Computed values

With HSE06@PBE, we obtain for the Ta2O5(110) surface [Cmmm, No. 65] (3.7 Å slab) an ionization energy of 7.92 eV. Calculations on the wurtzite Si0.5Ge0.5(11-20) surface [P63mc, No. 186] (slab thickness 7.9 Å, H-passivated) with PBE yield an electron affinity χ of 3.08 eV. Calculations on PtNiSi2 [Pmn21] with PET-OMat-S (machine-learned potential) yield a formation energy from the elements of -0.55 eV/atom. With r2SCAN, we obtain for a neutral Bi-on-Te antisite (next to 3 Ge) in a sheet of GeBi2Te4 (under +1% of biaxial strain in its plane, 28-atom cell) (remark: doubtful) a work function φ of 4.91 eV. Calculations on FeCoPtNi [P4mm, No. 99] with PET-OMat-S (machine-learned potential) yield a bulk modulus K of 186 GPa. With PBE+D3(BJ), we obtain for ordered In0.5Ga0.5Bi [P-4m2, No. 115] (remark: doubtful) an electronic density of states near the Fermi level (within about 0.2 eV) of 0.249 states/eV per atom. Calculations on the CaCl2-type CaBr2(001) surface (10.8 Å slab) with revTPSS (remark: doubtful: it includes the strain energy of another functional's geometry) yield a surface energy of 0.33 J m-2. Calculations on In2GaAs3 [P1] with PBE yield a volume per atom of 27.6 Å³/atom. Calculations on a neutral As vacancy (site 1 of 3) in Ga4As3Sb [R3m] (32-atom cell, from the pure elements) with MACE-MPA-0 (machine-learned potential) yield a ΔEf of 1.92 eV. With vdW-DF-cx, we obtain for the (11-20) surface of Al4C2Si [R-3m] (7.1 Å film) an ionization energy of 4.07 eV. Calculations on a sheet of HfPt2S6 [P-31m] (2 layers) with r2SCAN+D3(BJ) yield an electron affinity χ of 4.79 eV. Calculations on the RuPd2NiGe2(100) surface [P4/nmm, No. 129] (3.6 Å slab) with PBEsol yield an electronic density of states near the Fermi level (within about 0.2 eV) of 0.988 states/eV per atom. Calculations on a neutral O vacancy (site 5 of 9) in rhombohedral Ca3SiO5 [R3m] (27-atom cell) with PBEsol yield a theoretical width of the largest electronic gap close to EF of 2.572 eV and a theoretical E_gap (HOMO-LUMO) of 2.572 eV. Calculations on a neutral missing Ga atom (next to 1 As and 3 Sb) in ordered GaAs0.5Sb0.5 [P3m1, No. 156] (36-atom supercell, referenced to the pure elements) with PBE yield a ΔEf of 1.72 eV. Calculations on a Ga dopant on an In site (site 2 of 4) in ordered InSe0.75S0.25 [P3m1, No. 156] (1-in-16 replacement) with PBE+D3(BJ) yield a ΔE_sub of -0.08 eV. With PET-OMat-S (machine-learned potential), we obtain for the YNi2B2C(100) surface [I4/mmm, No. 139] (5.3 Å slab) a surface energy of 2.06 J m-2. Calculations on MoW2VS8 [Pmm2, No. 25] with r2SCAN+D3(BJ) yield a volume per atom of 17.7 Å³/atom. Calculations on the antifluorite Li2S(111) surface [Fm-3m, No. 225] (6.6 Å slab) with HSE06@PBE yield an electron affinity χ of 1.03 eV. Calculations on Li2CSe3 [P63/mcm, No. 193] with r2SCAN yield an electronic density of states near the Fermi level (within about 0.4 eV) of 0.120 states/eV per atom. Calculations on Ga2AlSbAs2 [Imm2, No. 44] with HSE06@PBE yield a theoretical direct band gap of 0.809 eV. With PBEsol, we obtain for a neutral missing Ge atom (next to 2 Ge and 2 Si) in Ge2Si7C [Cm, No. 8] (cell size N_atoms = 30) an electronic density of states near the Fermi level (within about 0.4 eV) of 0.110 states/eV per atom. Calculations on the wurtzite InN(11-20) surface (9.0 Å slab) with PBE yield an ionization energy of 5.35 eV. Calculations on ordered CdSe0.5S0.5 [P-4m2, No. 115] with PBE+D3 yield a volume per atom of 27.1 Å³/atom. Calculations on the (110) surface of Fe2PtNi3 [P4/mmm] (3.6 Å film) with PBEsol yield a surface energy of 2.46 J m-2. With BLYP, we obtain for RbSbO3 [Pm-3m, No. 221] (remark: doubtful) an electronic density of states near the Fermi level (within about 0.4 eV) of 0.207 states/eV per atom. Calculations on a neutral missing O atom (site 4 of 5) in ordered Mg0.2Zn0.8O [R3m, No. 160] (cell size N_atoms = 30) with PBE+rVV10L yield a theoretical width of the largest electronic gap close to EF of 1.109 eV and a theoretical E_gap (HOMO-LUMO) of 1.109 eV. In experiments on Mg0.2Zn0.8O (wurtzite, P63mc), the band gap is 3.58 eV (film, 300 K, UV-Vis transmittance and reflectance). Calculations on a neutral missing Li atom in LiZn3 [P63/mmc, No. 194] (Zn-rich limit, 24-atom supercell) with PBEsol (remark: doubtful: it includes the strain energy of another functional's geometry) yield a ΔEf of 1.18 eV. With PBEsol, we obtain for the Au2O3(010) surface [Fdd2, No. 43] (9.6 Å slab) a surface energy of 1.31 J m-2. With PBE, we obtain for the (100) surface of SiGeO4 [P-421m] (6.5 Å film) a theoretical direct band gap of 2.851 eV. With r2SCAN+D3(BJ), we obtain for ordered Al0.75Ga0.25Te0.375Se0.625 [Pm, No. 6] a calculated density of 4.125 g/cm^3, an average nearest-neighbor distance of 2.498 Å, a lattice constant a of 6.702 Å, a length of lattice vector b of 3.876 Å, a cell angle beta (conventional cell) of 90.00 deg and a mean bond length at the Al site for 4-fold coordination of 2.534 Å. With r2SCAN, we obtain for a neutral Ag-on-Cu antisite in Mo2Ag2Cu [I4mm, No. 107] (cell size N_atoms = 25) an electronic density of states near the Fermi level (within about 0.4 eV) of 0.688 states/eV per atom. Calculations on a neutral Ru-on-Cu antisite in BaCuRuAs2 [I-4m2, No. 119] (25-atom supercell, referenced to the pure elements) with PET-OMat-S (machine-learned potential) yield a ΔEf of -0.98 eV.